Calculated properties

Within HSE06@PBE, cesium palladium carbide (Cs2PdC2) in No. 164 is found to have a calculated smallest direct gap of 2.776 eV. indium gold antimonide (In5Au2Sb7) in No. 160 (on the lattice of In5Ga2Sb7) was studied in PBEsol, where its density of states within about 0.4 eV of the Fermi level equals 0.316 states/eV per atom. dimanganese phosphide in No. 189 (spins ferromagnetic) was studied in LDA, where its magnetic moment equals 1.08 μB per atom. Within PBE, HfZrPbBaO6 in No. 99 is found to have a density of 7.962 g/cm³, a mean distance to the nearest neighbour of 2.221 Å, a lattice constant a of 4.190 Å, a lattice constant c of 8.436 Å and a mean distance from the Hf site to its first shell of neighbours of 2.044 Å. Within PET-OMat-S (machine-learned potential), lead antimonide (PbSb) in No. 225 is found to have a volume of 32.3 Å³ per atom. Within r2SCAN, α-LiH2N in I-4 is found to have a volume of 7.8 Å³ per atom. In experiments on it, the volume is 8.15 Å³/atom (diffraction). Zn5S4Se in R3m was studied in PBE, where its volume equals 20.8 Å³ per atom. Within HSE06, rutile GeO2 in P42/mnm is found to have a calculated smallest direct gap of 3.689 eV. When it is measured, the band gap is 4.68 eV (rutile). Ge11Sn in No. 156 was studied in SevenNet-0 (machine-learned potential), where its bulk modulus equals 42 GPa. Within LDA+U, lead hafnium titanium oxide (Pb2HfTiO6) in No. 99 is found to have a hole mass (harmonic mean over directions) of 0.486 m_e. Within GW (G0W0 from PBE), Cs3BrI2 in No. 123 is found to have a calculated smallest direct gap of 6.046 eV. Within PBE, NiZnAl2 in P21/m (+2% biaxial strain in the (010) plane, other dimensions held) is found to have a mean distance to the nearest neighbour of 2.502 Å, a shortest distance from Ni to its first shell of neighbours of 2.448 Å and a longest distance from Ni to its first shell of neighbours of 2.924 Å.